Calculated properties

PBE gives LaTiO2S in P4/mmm a cell volume per atom of 15 Å³ per atom.
r2SCAN predicts that ZrHf2O6 in I4/mmm, #139 (P = 4 GPa) has a cell volume per atom of 11 Å³ per atom.
PBEsol gives ordered PtGe0.25Si0.75 in Pm, #6 a cell volume per atom of 15 Å³ per atom.
r2SCAN gives W5TaN6 in Pm, #6 (under biaxial strain of -0.8% in the (001) plane) a cell volume per atom of 10 Å³ per atom.
PET-MAD-S 1.6 (machine-learned potential) gives InCuSe2 in P-4m2, #115 (P = 2 GPa) a cell volume per atom of 24 Å³ per atom. Experimentally, InCuSe2 (I-42d) at ambient pressure has a volume of 24.26 Å³/atom (diffraction).
PBEsol predicts that PdCoSi4 in R-3m, #166 (uniaxial strain ∥ [0001]: -2%) has a cell volume per atom of 14 Å³ per atom.
r2SCAN+D4 gives wurtzite InSb a cell volume per atom of 35 Å³ per atom. In the lab, InSb (F-43m) shows a volume of 33.85 Å³/atom (diffraction).
PBE gives SiO2 in P3221 (at 9 GPa) a cell volume per atom of 11 Å³ per atom. In the lab, SiO2 (P3221) at ambient pressure shows a volume of 12.56 Å³/atom (diffraction).
LDA gives InCuAsCl in I2_12_12_1, #24 a cell volume per atom of 23 Å³ per atom.
MACE-MPA-0 (machine-learned potential) predicts that SnS2 in I-42d, #122 has a cell volume per atom of 30 Å³ per atom.
PET-OMat-S (machine-learned potential) predicts that AlLa3Ge in Pm-3m, #221 has a cell volume per atom of 38 Å³ per atom.
PBE predicts that ZnGeN2 in P3m1, #156 has a cell volume per atom of 12 Å³ per atom. In the lab, ZnGeN2 (Pna21) shows a volume of 11.40 Å³/atom (diffraction).